DFT results

With r²SCAN, we obtain for a Re_{Mo} center in VMoSb4 in Cm (on 1 of 6 sublattice sites) an electronic density of states near the Fermi level (within about 0.4 eV) of 0.502 states/eV per atom. Calculations on Co2Pt3Ni in P-3 with HSEsol (remark: doubtful: the cells may be in different spin or electronic states, so their differences needn't come from the stated change) yield an electronic density of states near the Fermi level (within about 0.4 eV) of 0.360 states/eV per atom, a spin polarization ratio near the Fermi energy of -23.49 % and a largest atomic spin magnetic moment of 2.281 μ_B. Calculations on GaAl3N2Sb2 in Cmm2 with HSE06 yield an electronic density of states near the Fermi level (within about 0.4 eV) of 0.162 states/eV per atom. In the lab, MgYCo4 (F-43m) shows an ordered moment of 1 μB (for Co, spontaneous magnetization per Co atom). Calculations on MgYCo4 in F-43m with LDA yield an electronic density of states near the Fermi level (within about 0.4 eV) of 1.298 states/eV per atom, a spin polarization ratio near the Fermi energy of -55.30 % and a largest atomic spin magnetic moment of 1.210 μ_B. With r²SCAN, we obtain for Sc6Sn2Ge in P31m an electronic density of states near the Fermi level (within about 0.4 eV) of 1.164 states/eV per atom. Calculations on MnCoCuAl in F-43m with PBEsol yield an electronic density of states near the Fermi level (within about 0.4 eV) of 0.738 states/eV per atom, a spin polarization ratio near the Fermi energy of -15.74 %, a largest atomic spin magnetic moment of 3.007 μ_B and a mixing energy relative to MnCo2Al and MnCu2Al in the Fm-3m structure of 57.79 meV atom⁻¹. With PBEsol, we obtain for a neutral Ni-on-Co antisite (site 1 of 3) in La2Co3NiSi4 in P-4m2 (30-atom cell) an electronic density of states near the Fermi level (within about 0.4 eV) of 0.810 states/eV per atom, a spin polarization ratio near the Fermi energy of 2.38 %, a total magnetization of the cell of 3.3 μ_B and a largest atomic spin magnetic moment of 0.611 μ_B. With PBEsol, we obtain for a neutral Cu vacancy in YCu2Ga2 in I4/mmm (25-atom cell) an electronic density of states near the Fermi level (within about 0.4 eV) of 0.532 states/eV per atom. Calculations on FeTa2S6 in C2/m with r²SCAN yield an electronic density of states near the Fermi level (within about 0.4 eV) of 0.185 states/eV per atom, a spin polarization ratio near the Fermi energy of -22.26 % and a largest atomic spin magnetic moment of 2.456 μ_B. With r²SCAN, we obtain for a neutral Al_{Nb} center in Nb6MnAl in Pm-3 (periodic cell with 32 atoms) an electronic density of states near the Fermi level (within about 0.4 eV) of 0.780 states/eV per atom, a spin polarization ratio near the Fermi energy of 1.76 % and a total magnetization of the cell of 3.869 μ_B. With HSE06, we obtain for a neutral Mg_{Ir} center in Mg3ZrIr4 in P4/mmm (periodic cell with 32 atoms) an electronic density of states near the Fermi level (within about 0.4 eV) of 0.240 states/eV per atom. With SOGGA, we obtain for a neutral Vac_{Ni} center (site 3 of 4) in Ni9InSn2 in P4/mmm (periodic cell with 48 atoms) an electronic density of states near the Fermi level (within about 0.4 eV) of 1.084 states/eV per atom, a spin polarization ratio near the Fermi energy of -7.25 %, a total magnetization of the cell of 1.954 μ_B and a largest atomic spin magnetic moment of 0.115 μ_B. Calculations on a neutral Vac_{Ta} center in TaIrSi in Pnma (periodic cell with 24 atoms) with HSE06 yield an electronic density of states near the Fermi level (within about 0.4 eV) of 0.321 states/eV per atom. With MVS, we obtain for Ca2BiS in R-3m an electronic density of states near the Fermi level (within about 0.4 eV) of 0.275 states/eV per atom. Calculations on NiCu2Zn3 in P-3m1 with MS-B86bl yield an electronic density of states near the Fermi level (within about 0.4 eV) of 0.346 states/eV per atom. With r²SCAN, we obtain for a neutral H_{i} center in V2Pd in Fd-3m (periodic cell with 24 atoms) an electronic density of states near the Fermi level (within about 0.4 eV) of 0.864 states/eV per atom. With r²SCAN+SOC, we obtain for AgPSe in Pnma an electronic density of states near the Fermi level (within about 0.4 eV) of 0.120 states/eV per atom. With r²SCAN, we obtain for LuCuIn in P31m an electronic density of states near the Fermi level (within about 0.4 eV) of 0.362 states/eV per atom. With HSE06, we obtain for an Ir_{Co} center in Ta2Co in I4/mcm (on 1 of 8 sublattice sites) an electronic density of states near the Fermi level (within about 0.4 eV) of 0.649 states/eV per atom. Calculations on Zr4AlC2Sb in P-6m2 with HSE12s yield an electronic density of states near the Fermi level (within about 0.4 eV) of 0.344 states/eV per atom. Calculations on Ni substituting for Ti in CaTi2O4 in Cmcm (1 in 12) with r²SCAN+rVV10 yield an electronic density of states near the Fermi level (within about 0.4 eV) of 0.340 states/eV per atom, a spin polarization ratio near the Fermi energy of 3.87 %, a total magnetization of the cell of 1.941 μ_B and a largest atomic spin magnetic moment of 1.647 μ_B. Calculations on an I_{S} center (site 1 of 2) in Y4CS3 in I4/mmm (on 1 of 12 sublattice sites) with PBEsol yield an electronic density of states near the Fermi level (within about 0.4 eV) of 0.315 states/eV per atom. Calculations on TaFe4Zn in F-43m with HSE12 yield an electronic density of states near the Fermi level (within about 0.4 eV) of 0.484 states/eV per atom, a spin polarization ratio near the Fermi energy of -35.14 % and a largest atomic spin magnetic moment of 2.926 μ_B. Calculations on Cl substituting for Te (next to 3 Pd) in HfPdTe4 in P-3m1 (1 in 16) with rVV10 yield an electronic density of states near the Fermi level (within about 0.4 eV) of 0.445 states/eV per atom. With r²SCAN, we obtain for a Ca_{Mg} center (14-fold site) in Mg3Ag4Al in I4/mmm (on 1 of 15 sublattice sites) an electronic density of states near the Fermi level (within about 0.4 eV) of 0.241 states/eV per atom. Calculations on δ-WN in P-6m2 with PBEsol yield an electronic density of states near the Fermi level (within about 0.4 eV) of 0.511 states/eV per atom. Calculations on AsSb3P2 in Cm with rev-vdW-DF2 yield an electronic density of states near the Fermi level (within about 0.4 eV) of 0.147 states/eV per atom and a mixing energy relative to AsP5 and AsSb5 in the Cm structure of 31.29 meV atom⁻¹. With r²SCAN, we obtain for a Ni_{Au} center in LaPdAuIn in R3m (on 1 of 8 sublattice sites) an electronic density of states near the Fermi level (within about 0.4 eV) of 0.531 states/eV per atom. With rMS-RPBEl, we obtain for a neutral Vac_{Nb} center in ZrNbMn4 in F-43m (periodic cell with 24 atoms) (remark: doubtful) an electronic density of states near the Fermi level (within about 0.4 eV) of 1.113 states/eV per atom, a spin polarization ratio near the Fermi energy of -7.59 %, a total magnetization of the cell of 21.21 μ_B and a largest atomic spin magnetic moment of 2.216 μ_B. With r²SCAN, we obtain for a Nb_{Rh} center in B2 RhIn (on 1 of 16 sublattice sites) an electronic density of states near the Fermi level (within about 0.4 eV) of 0.482 states/eV per atom. With LDA, we obtain for a Br_{I} center in Mo3S3I in R-3 (on 1 of 4 sublattice sites) an electronic density of states near the Fermi level (within about 0.4 eV) of 0.577 states/eV per atom. Calculations on Tb4PtGa12 in Im-3m with BEEF-vdW yield an electronic density of states near the Fermi level (within about 0.4 eV) of 1.306 states/eV per atom, a spin polarization ratio near the Fermi energy of -75.43 % and a largest atomic spin magnetic moment of 5.648 μ_B.